Simulation summary

Task: estimate the DFT (PBE) result for Zr on the Ti site (Zr_{Ti}) (site 7 of 7) in ordered Hf0.125Ti0.875Si [Pm] (1 in every 14 substituted).
Answer: density of states within about 0.4 eV of the Fermi energy 0.410 states/eV per atom

Q: What does DFT (PBEsol) give for Ta on the Ti site (Ta_{Ti}) in TiNbSi4 [C2] (1 in every 5 substituted)?
A: The substitution energy E_sub is 0.97 eV.

Q: What does SevenNet-l3i5 (machine-learned potential) give for Ru3Rh [Pmmn]?
A: The volume per atom is 14.0 Å³/atom.

Q: What does DFT (PBEsol) give for the (100) surface plane of zirconium silicon selenide [P4/nmm] (3.6 Å thick film)?
A: The surface energy σ is 1.16 J/m2.

Q: What does vdW-DF-C09 give for the (110) surface plane of rubidium auride [Pm-3m] (11.9 Å thick film)?
A: The surface energy σ is 0.40 J/m2.

Q: What does PET-OMat-S (machine-learned potential) give for a neutral vacancy on the Sn sublattice (V_{Sn}) in ordered Sn0.125Si0.875 [P-43m] (tin-rich, 32 atoms/cell)?
A: The defect formation enthalpy ΔH_f is 3.18 eV.

Task: estimate the DFT (PBE) result for the (111) surface plane of Al3Zn [Pm-3m] (9.3 Å thick film).
Answer: surface energy σ 0.73 J/m2

Q: What does SevenNet-l3i5 (machine-learned potential) give for Cd at a substitutional site (Cd_{Li}) (site 1 of 2) in Sm-type metallic lithium (1 in every 48 substituted)?
A: The substitution energy E_sub is -0.75 eV.

Q: What does DFT (PBEsol) give for the (001) surface plane of ytterbium monotelluride [Fm-3m] (12.5 Å thick film)?
A: The vacuum work function is 3.18 eV.

Q: What does PBEsol+D3 give for Sb on the Zn site (Sb_{Zn}) in defect chalcopyrite zinc thiogallate (1 in every 5 substituted)?
A: The theoretical largest gap near E_F is 1.273 eV and the theoretical energy separation between the highest filled and lowest empty states is 0.306 eV.

Task: estimate the DFT (LDA) result for BiSbSeTe2 [C2/m] (remark: doubtful: it includes the strain energy of another functional's geometry).
Answer: E_form -0.25 eV per atom

Task: estimate the r2SCAN+D3(BJ) result for InGaAl2O6 [Cm].
Answer: hole effective mass (harmonic mean over directions) 3.175 m₀

Q: What does PBE+D3(BJ) give for a nanosheet of Hf2ZrS2Se4 [Cm] (number of layers: 1)?
A: The VBM depth below vacuum is 5.62 eV.

Q: What does PBE+D3(BJ) give for a nanosheet of hexagonal gallium(II) telluride [P63/mmc] (2-layer slab)?
A: The electron affinity is 4.06 eV.

Q: What does DFT (PBEsol) give for N on the O site (N_{O}) in Y4ZnP4O [P-43m] (1 in every 4 substituted)?
A: The theoretical energy separation between the highest filled and lowest empty states is 0.000 eV.

Q: What does PBE+D3(BJ) give for a nanosheet of ordered GaTe0.5Se0.5 [P3m1] (number of layers: 1)?
A: The cleavage energy is 0.31 J/m2.

Q: What does DFT (PBEsol) give for the (11-20) surface of FePd [R-3m] (8.0 Å film)?
A: The density of states within about 0.2 eV of the Fermi energy is 0.843 states/eV per atom and the spin polarisation in the vicinity of the Fermi level is -67.10 %.

Task: estimate the DFT (LDA) result for a nanosheet of SnGeS2Se2 [Cm] (2-layer slab).
Answer: VBM depth below vacuum 6.01 eV

Q: What does hybrid DFT (HSE06) give for a neutral vacancy on the As sublattice (V_{As}) (site 2 of 5) in In6PAs5 [P1] (24-atom supercell) (remark: doubtful)?
A: The total spin moment per cell is 0.000 μB and the maximum spin magnetic moment on a single atom is 0.000 μB.

Task: estimate the PW91 result for a (11-20)-oriented slab of ordered In0.5Ga0.5N (film thickness ~8 Å, plane indexed on the ordered lattice, Sc replacing the outermost In atoms).
Answer: electron affinity 2.79 eV

Task: estimate the hybrid DFT (HSE06) result for 4H-SiC [P63mc].
Answer: theoretical E_g (direct) 4.423 eV
In the lab, SiC (cubic, F-43m) shows a smallest direct gap of 6.0 eV (300 K).

Task: estimate the MACE-MPA-0 (machine-learned potential) result for BST50 [I4mm].
Answer: volume per atom 12.9 Å³/atom

Q: What does DFT (PBEsol) give for a neutral Y vacancy (site 1 of 2) in Y2Ga2AlInN6 [P1] (36-atom cell)?
A: The total spin moment per cell is 3 μB and the maximum spin magnetic moment on a single atom is 0.754 μB.

Q: What does DFT (LDA) give for a nanosheet of α-tin(II) selenide (2-layer slab)?
A: The VBM depth below vacuum is 4.59 eV.
Experimentally, SnSe (orthorhombic (GeS-type, Pnma)) has an ionisation energy of 4.92 eV ((100) face, XPS secondary cut-off).

Q: What does hybrid DFT (HSE06) give for a (110)-oriented slab of TiSnS4 (around 8 Å in thickness, indices relative to the ordered structure's axes)?
A: The theoretical E_g (direct) is 1.403 eV.

Q: What does DFT (PBE) give for the (110) surface plane of full-Heusler Co2MnGa (6.1 Å thick film)?
A: The total magnetic moment per atom is 1.23 μB/atom.

Task: estimate the SevenNet-0 (machine-learned potential) result for neutral B on the Si site (B_{Si}) in Ti6BSi2 [P-62m] (supercell size: 27 atoms, reference: pure elements).
Answer: defect formation enthalpy ΔH_f 1.32 eV

Task: estimate the DFT (PBE) result for the (010) surface plane of Ge5Si [Imm2] (H-terminated 18.2 Å slab).
Answer: electron affinity 3.89 eV

Task: estimate the DFT (PBE) result for the neutral H interstitial (H_{i}) in spinel cadmium aluminate (supercell size: 28 atoms, reference: pure elements).
Answer: defect formation enthalpy ΔH_f 2.60 eV

Task: estimate the DFT (LDA) result for SnBiInTe4 [R3m].
Answer: volume per atom 31.2 Å³/atom

Q: What does DFT (r2SCAN) give for the (001) surface of ZrTiO4 [P21] (10.3 Å film)?
A: The VBM depth below vacuum is 4.43 eV.

Task: estimate the DFT (r2SCAN) result for the (10-11) surface plane of heazlewoodite (nickel subsulphide) (8.1 Å thick film).
Answer: density of states within about 0.2 eV of the Fermi energy 0.567 states/eV per atom